Simulation summary

compound, space group, system, functional, remark, result, experiment
GeZr₃O₈, #21, on the lattice of HfZr3O8, DFT (PBE), without LO-TO splitting, highest optical phonon frequency at Γ 718 cm^-1, -
cubic BZO, #221, -, MACE-MPA-0 (machine-learned potential), -, bulk modulus 150 GPa, -
ordered Al₀.₂₅Ga₀.₇₅Sb₀.₂₅P₀.₇₅, #160, -, GW (G0W0@PBEsol), -, calculated lowest direct bandgap 0.926 eV, -
TiTaRuCu, #216, at 2 GPa, DFT (PBE), -, electronic density of states near the Fermi level (within about 0.2 eV) 0.796 states/eV per atom; Fermi velocity averaged over the Fermi surface 2.677 10⁵ m/s, -
ordered GaSe₀.₇₅S₀.₂₅, #156, -, r2SCAN+D3(BJ), -, cell parameter a 3.710 angstrom; lattice parameter c 31.85 angstrom; crystallographic density D_x 4.792 g/cc; average distance from each atom to its closest neighbor 2.418 angstrom; minimum distance from Se to its nearest neighbors 2.443 angstrom; longest Se bond length in the first coordination shell 2.444 angstrom, -
MnFe₃, #123, -, PW91, doubtful: it includes the strain energy of another functional's geometry, heat of formation 0.08 eV/atom, -
WMoSSe3, Cm, -, DFT (PBE), doubtful: it includes the strain energy of another functional's geometry, heat of formation -0.66 eV/atom, -
Ru (ruthenium metal), #225, -, DFT (r2SCAN), -, electronic density of states near the Fermi level (within about 0.2 eV) 1.036 states/eV per atom; Fermi velocity averaged over the Fermi surface 7.106 10⁵ m/s; G_VRH 201.8 GPa; Hill-averaged Young's modulus 504.1 GPa; elastic stiffness c11 511.8 GPa; elastic stiffness c12 245.9 GPa, "Ru (P63/mmc): shear modulus 191.1 GPa (single crystal, Hill average of measured single-crystal constants), Young's modulus 414 GPa (annealed)"